Calculated properties

Q: What does TPSS give for B6N5Sb (space group R32) (remark: doubtful: it includes the strain energy of another functional's geometry)?
A: The E$_{form}$ is -0.27 eV/atom.

In the lab, unstrained La2O3 (Ia-3) shows a volume of 18.62 Å³/atom (diffraction).
Task: estimate the PET-MAD-S 1.6 (machine-learned potential) result for cubic lanthanum oxide (space group #206) (biaxially strained by +2.4% in the (111) plane).
Answer: V/N 18.6 A^3/atom

Q: What does DFT-LDA give for MoReSe$_4$ (space group #187) (remark: doubtful)?
A: The E$_{form}$ is -0.43 eV/atom.

Q: What does DFT (PBEsol) give for a sheet of MoSSe (+2% uniaxial strain in its plane, at right angles to a shortest lattice vector, other dimensions held) (remark: doubtful)?
A: The E$_{vac}$ − E$_{VBM}$ is 6.06 eV.

Q: What does r2SCAN meta-GGA give for a 2D sheet of TiS$_2$ (titanium disulfide) (at the lattice parameters of TiSe$_2$)?
A: The theoretical energy gap is 0.74 eV.

Q: What does DFT (PBEsol) give for ordered Sc$_{0.5}$Ga$_{0.5}$N (space group #156) (at the lattice parameters of InGaN$_2$)?
A: The average distance from each atom to its closest neighbor is 2.017 Å and the mean bond length between the Sc site and its 4 nearest neighbours is 2.093 Å.

Task: estimate the HSE06 hybrid DFT result for a 2D sheet of GeTe (germanium telluride).
Answer: theoretical direct gap E$_g$,dir 0.985 eV

Task: estimate the DFT (PBE) result for Ca$_2$CuO$_6$Os (space group #225).
Answer: E$_{form}$ -1.61 eV/atom

Task: estimate the PET-MAD-S 1.6 (machine-learned potential) result for TiSi (titanium monosilicide) (space group #65) (uniaxial ε_[001] = +1.6%, ε$_⊥$ = 0).
Answer: wavenumber of the lowest-lying optical phonon at the Brillouin zone centre (negative if imaginary) 147.2 cm-1

Q: What does DFT (PBEsol) give for As$_3$BiFe$_4$Li$_4$ (space group #99) (FM)?
A: The V/N is 15.1 A^3/atom.

Q: What does DFT (PBE) give for spherocobaltite (cobalt carbonate) (uniaxial [0001] strain of +3%)?
A: The magnetization M is 0.00 μB/atom.

Task: estimate the DFT (PBEsol) result for Au2CuSn3 (space group R-3c).
Answer: cell length a 7.432 Å, length of lattice vector c 15.98 Å, theoretical density 10.60 g/cm3, average distance from each atom to its closest neighbor 2.685 Å, minimum distance from Cu to its nearest neighbors 2.600 Å and longest Cu bond length in the first coordination shell 2.800 Å

Q: What does revPBE give for C$_6$Si$_5$Sn (space group #156)?
A: The theoretical energy gap is 0.78 eV.

Q: What does PET-OMat-S (machine-learned potential) give for Ag$_3$Au$_3$Sn$_2$ (space group #166)?
A: The wavenumber of the lowest-lying optical phonon at the Brillouin zone centre (negative if imaginary) is 20.36 cm-1.

Q: What does DFT (PBEsol) give for ordered Mg$_{0.5}$Zn$_{0.5}$O (space group #156)?
A: The theoretical density is 4.269 g/cm3, the average distance from each atom to its closest neighbor is 1.972 Å, the cell length a is 3.265 Å, the length of lattice vector c is 5.125 Å and the shortest interatomic distance involving Zn is 1.979 Å.

Q: What does r2SCAN meta-GGA give for NaCl-type strontium telluride (uniaxial [111] strain of +2%)?
A: The V/N is 37.9 A^3/atom.

Task: estimate the DFT (PBE) result for HgSe$_2$Te$_4$Zn$_5$ (space group #156) (remark: doubtful).
Answer: Voigt–Reuss–Hill shear modulus 18.16 GPa, E$_{VRH}$ 47.90 GPa, elastic stiffness coefficient c$_{11}$ 66.48 GPa, elastic stiffness coefficient c$_{12}$ 36.76 GPa, elastic stiffness coefficient c$_{13}$ 25.18 GPa and elastic stiffness coefficient c$_{33}$ 89.68 GPa

Q: What does PET-OMat-S (machine-learned potential) give for cuprite (cuprous oxide) (applied [001]–[110] shear of +1.5%)?
A: The energy relative to the unstrained structure is 0.005 meV atom⁻¹ and the shear stress τ is 0.044 GPa.

Task: estimate the GFN1-xTB (tight binding) result for AlB$_3$N$_4$ (space group #44) (at 6 gigapascals) (remark: doubtful).
Answer: hole conductivity effective mass (directional harmonic mean) 2.506 m_e

Task: estimate the revPBE result for LaFeO3 (space group R-3c) (started as R3c) (remark: doubtful: it includes the strain energy of another functional's geometry).
Answer: energy per atom referenced to the R-3c structure -0.26 meV atom⁻¹

Task: estimate the PET-MAD-S 1.6 (machine-learned potential) result for Mo$_3$N$_4$V (space group #10).
Answer: wavenumber of the lowest-lying optical phonon at the Brillouin zone centre (negative if imaginary) -220.3 cm-1

Task: estimate the DFT (PBE) result for AlIn$_6$Sb$_7$ (space group #119) (remark: doubtful: it includes the strain energy of another functional's geometry).
Answer: E$_{form}$ -0.09 eV/atom

Task: estimate the r2SCAN meta-GGA result for BaHf$_2$O$_6$Sn (space group #25) (biaxially strained by +0.8% in the (001) plane).
Answer: theoretical direct gap E$_g$,dir 3.558 eV

Task: estimate the DFT (PBEsol) result for N$_2$TaZr (space group #123).
Answer: near-Fermi-level density of states (DOS, window half-width ≈ 0.2 eV) 0.398 states/eV per atom